| Compound | Symmetry | System | measured | Functional | Remark | Result |
|---|---|---|---|---|---|---|
| Hf2ZrVSe8 | P2/m, #10 | Nb atom occupying a Hf lattice site (Nb_Hf) (site 1 of 2), substituted fraction x = 1/4 | - | DFT-PBEsol | - | density of states within about 0.4 eV of the Fermi level 0.300 states/eV per atom; spin polarisation near the Fermi level 56.79 %; net spin moment of the cell 2.971 μB; largest spin moment on one atom 1.876 μB |
| In2Sn7 | P-31m | - | - | DFT-PBEsol | - | formation energy 0.0 eV per atom |
| Ba2CuGa3Ge4 | P-4m2, #115 | La atom occupying a Ba lattice site (La_Ba), with 25% lanthanum | - | DFT-PBEsol | doubtful | density of states within about 0.4 eV of the Fermi level 0.347 states/eV per atom |
| (110) La2OSe2 surface | Cmc2_1, #36 | 12.0 Å thick layer | - | optPBE-vdW | doubtful: it includes the strain energy of another functional's geometry | surface energy 1.0 J/m² |
| IrCoCuAl | F-43m | (110) surface, 8.2 Å film | - | optPBE-vdW | - | calculated band gap 0.0 eV |
| HfTi3Cr2Ir2 | I4mm, #107 | - | - | HSE12s | - | volume 15 Å³ per atom |
| IrRh2Al3 | P4/mmm, #123 | - | - | DFT-r2SCAN | - | density of states within about 0.4 eV of the Fermi level 0.280 states/eV per atom |
| WSSe | Pnma | sheet, 2 layers | - | rev-vdW-DF2 | doubtful | mean electron effective mass 0.62 electron masses |
| CdIn2O4 | I4_1/amd, #141 | Gd atom occupying an In lattice site (Gd_In), substituted fraction x = 1/8 | - | r2SCANh | - | calculated widest gap near the Fermi level 2.352 eV; calculated gap between filled and empty levels 2.352 eV; net spin moment of the cell 7 μB; largest spin moment on one atom 6.923 μB |
| kesterite Cu2ZnSnSe4 | I-4, #82 | - | band gap 1.0 eV (tetragonal) | HLE17 | - | calculated widest gap near the Fermi level 0.357 eV; calculated gap between filled and empty levels 0.357 eV |
| Sr2Pt4Si3 | C2, #5 | neutral Si-on-Pt antisite defect (Si_Pt) (3-fold site), relative to the pure elements, supercell of 36 atoms | - | DFT-r2SCAN | - | formation energy 1.4 eV |
| TaMnB4 | P6/mmm, #191 | neutral B-on-Mn antisite defect (B_Mn), 48 atoms per supercell | - | r2SCAN+rVV10 | doubtful | net spin moment of the cell 1.378 μB |
| Co4Ni5 | I4/mmm | - | - | SOGGA | - | net magnetic moment 1.1 μB per atom |
| Ni8Sn2Sb | Immm, #71 | - | - | DFT-PBEsol | - | volume 13 Å³ per atom |
| Pb5CdS3Se3 | Pmm2, #25 | N atom occupying a S lattice site (N_S) (site 1 of 3), substituted fraction x = 1/6 | - | DFT-r2SCAN | - | lattice constant a 4.135 Å; lattice constant b 5.948 Å; lattice constant c 12.76 Å; mean distance from the doped site to its 6 nearest neighbours 2.703 Å; change in volume per atom -2.938 % |
| (100) W6Mo surface | Fmmm, #69 | 7.9 Å thick layer | - | DFT (LDA) | doubtful: it includes the strain energy of another functional's geometry | surface energy 4.2 J/m² |
| ZrAg4 | - | (001)-oriented film, slab thickness ca. 14 Å, Miller indices {110} referred to the underlying cubic lattice | - | DFT-PBEsol | - | work function 3.6 eV |
| Mg3Zr4 | P6_3/m, #176 | Sn atom occupying a Mg lattice site (Sn_Mg), substituted fraction x = 1/12 | - | DFT (LDA) | - | density of states within about 0.4 eV of the Fermi level 0.851 states/eV per atom |
| (311) fluorite-type AuAl2 surface | - | 5.4 Å thick layer | - | DFT-r2SCAN | - | work function 4.5 eV |
| MgY2Sc | P4/mmm | (110) surface, 7.4 Å film | - | DFT-PBEsol | - | work function 3.2 eV |
| Hf3TiS3Se5 | Pm, #6 | isolated sheet, 1-layer | - | HISS | - | calculated band gap 1.4 eV |
| Ag2CuSnTe4 | I-42m, #121 | - | - | DFT (LDA) | doubtful: it includes the strain energy of another functional's geometry | formation energy 0.0 eV per atom |
| Ti6Co7Al16 | Fm-3m | Sc substituting for Ti, 1 in 6 | - | DFT-r2SCAN | doubtful: it includes the strain energy of another functional's geometry | substitution energy -0.3 eV |
| RbK2Cu3As2 | R-3m, #166 | neutral Rb monovacancy (V_Rb), relative to the pure elements, supercell of 32 atoms | - | DFT-HSE06 | doubtful: it includes the strain energy of another functional's geometry | formation energy 2.0 eV |
| SnGe2Si5 | Pmm2, #25 | neutral Ge monovacancy (V_Ge) (site 2 of 2), relative to the pure elements, supercell of 32 atoms | - | DFT-PBEsol | - | formation energy 2.6 eV |
| (010) HfTi2N2 surface | Immm, #71 | 4.1 Å thick layer | - | DFT-HSE06 | doubtful: it includes the strain energy of another functional's geometry | surface energy 2.0 J/m² |
| Cs2KMoF6 | Fm-3m, #225 | neutral Cs monovacancy (V_Cs), relative to the pure elements, supercell of 30 atoms | - | DFT-PBEsol | - | formation energy 2.1 eV |
| In3Ga5Se6S2 | Pm, #6 | neutral Se monovacancy (V_Se) (site 5 of 6), 32 atoms per supercell | - | DFT (LDA) | - | calculated widest gap near the Fermi level 0.455 eV; calculated gap between filled and empty levels 0.455 eV |
| Sr2Pd4CuGa3 | P-4m2, #115 | - | - | DFT (LDA) | doubtful: it includes the strain energy of another functional's geometry | formation energy -0.6 eV per atom |
| (001) YWN3 surface | C2/c, #15 | 11.6 Å thick layer | - | TM | - | electron affinity 3.8 eV |
| (11-20) RbLuO2 surface | P6_3/mmc, #194 | 8.5 Å thick layer | - | DFT-PBEsol | - | electron affinity 1.1 eV |
| Sr3V2O8 | R-3m | - | a = 5.621, c = 20.1 Å (diffraction) | DFT-r2SCAN | - | lattice constant a 5.618 Å; lattice constant c 20.16 Å |